Simulation summary

Mo$_{2}$Ru$_{2}$CoIrSi$_{6}$ in Fmm2, no. 42, [010]–[001] shear strain: +2.4%; DFT (PBEsol); DOS within ~0.4 eV of E$_{F}$: 0.447 states/eV per atom; E$_{strained}$ − E$_{unstrained}$: 0.899 meV atom⁻¹; σ$_{shear}$: 0.871 GPa
BaSnO3 in Pnma; DFT (r2SCAN); Γ-point frequency of the computational cell's topmost phonon branch: 692.9 1/cm
Mg$_{4}$HgSTe$_{4}$ in R3m, no. 160; MN15-L; theoretical smallest direct gap: 1.087 eV
ScInN2 in P3m1; DFT (PBEsol); E$_{f}$: -0.90 eV atom⁻¹
CoFe$_{8}$ in I4/mmm, no. 139; EAM (force field); single-crystal elastic constant C11: 207.0 GPa; single-crystal elastic constant C12: 25.22 GPa; single-crystal elastic constant C13: 110.6 GPa; single-crystal elastic constant C33: 127.9 GPa; single-crystal elastic constant C44: 83.82 GPa
BaIn2TeSe3 in C2, -1% biaxial strain in the (100) plane; DFT (r2SCAN); theoretical energy band gap: 2.05 eV
cubic lanthanum dihydride, +1% equibiaxial strain in (110); DFT-LDA; atomic volume: 14.5 Å³/atom; vs observed: unstrained LaH2 (Fm-3m): volume 15.00 Å³/atom (diffraction)
CdZnTe$_{2}$ in Pmm2, no. 25, +1% equibiaxial strain in (001); hybrid DFT (HSE06); a-axis lattice constant: 4.523 Å; lattice constant b: 4.523 Å; lattice constant c: 18.96 Å; density: 5.559 g cm⁻³; average distance from each atom to its closest neighbor: 2.737 Å; min. Te–1NN distance: 2.691 Å
ScBiS$_{2}$ in C2/c, no. 15, -1.6% [010] uniaxial strain; DFT (PBEsol); a-axis lattice constant: 16.87 Å; lattice constant b: 3.578 Å; lattice constant c: 6.339 Å; density: 5.568 g cm⁻³; average distance from each atom to its closest neighbor: 2.582 Å; min. Bi–1NN distance: 2.756 Å
Sn$_{3}$Si$_{7}$ in I$\bar{4}$m2, no. 119, -0.5% equibiaxial strain in (001); SevenNet-0 (machine-learned potential); atomic volume: 23.9 Å³/atom
YTaO$_{4}$ (yttrium orthotantalate) in C2/m, no. 12; DFT (r2SCAN); density: 6.066 g cm⁻³; average distance from each atom to its closest neighbor: 1.969 Å; a-axis lattice constant: 13.49 Å; lattice constant b: 3.967 Å; lattice constant c: 7.122 Å; conventional unit cell angle β: 106.5 degrees; vs observed: YTaO4 (phase not stated): density 7.5 g/cm³ (Nb-activated phosphor)
Y$_{4}$RuNi$_{3}$ in P4/mmm, no. 123; PET-OMat-S (machine-learned potential); Hill shear modulus: 35.31 GPa; Young's modulus E in the Hill approximation: 93.31 GPa; single-crystal elastic constant C11: 153.9 GPa; single-crystal elastic constant C12: 52.44 GPa; single-crystal elastic constant C13: 57.65 GPa; single-crystal elastic constant C33: 139.9 GPa